Task: estimate the DFT (r2SCAN) result for the technetium zinc silicide Tc₂ZnSi₃ (Amm2).
Answer: cell volume per atom 13.0 Å³/atom

Task: estimate the DFT (r2SCAN) result for YMg₃AsP₂ (P6₃mc).
Answer: cell volume per atom 22.7 Å³/atom

Task: estimate the r²SCAN+rVV10 result for the magnesium indium tin oxide MgIn₂SnO₆ (Pcca).
Answer: cell volume per atom 12.2 Å³/atom

Task: estimate the DFT (r2SCAN) result for chromium(II) telluride (CrTe) (P4₂/mmc).
Answer: cell volume per atom 30.2 Å³/atom
Measurements on CrTe (P63/mmc) find a volume of 21.31 Å³/atom (diffraction).

Task: estimate the DFT (r2SCAN) result for the Co-In-Ga compound Co₃In₄Ga₃ (Im-3m).
Answer: cell volume per atom 17.9 Å³/atom

Task: estimate the r²SCAN+rVV10 result for the holmium yttrium copper germanide HoY₃Cu₄Ge₄ (P6₃mc).
Answer: cell volume per atom 18.7 Å³/atom

Q: What does r²SCAN+rVV10 give for CuInSn₂SiN₄ (P1)?
A: The cell volume per atom is 19.3 Å³/atom.

Task: estimate the DFT (r2SCAN) result for aluminium orthophosphate (AlPO₄) (Cmmm).
Answer: cell volume per atom 8.0 Å³/atom
Experimentally, AlPO4 (P3121) has a volume of 12.89 Å³/atom (diffraction).

Task: estimate the r²SCAN+U result for MnGeBO₅ (Pnnm).
Answer: cell volume per atom 10.4 Å³/atom

Q: What does DFT (r2SCAN) give for the scandium hafnium nitride Sc₂HfN (C2/m)?
A: The cell volume per atom is 17.9 Å³/atom.

Q: What does r²SCAN+rVV10 give for the magnesium mercury oxide Mg₂HgO₃ (P3m1)?
A: The cell volume per atom is 12.9 Å³/atom.

Task: estimate the DFT (r2SCAN) result for the potassium iron telluride K₂FeTe₂ (Ibam).
Answer: cell volume per atom 35.1 Å³/atom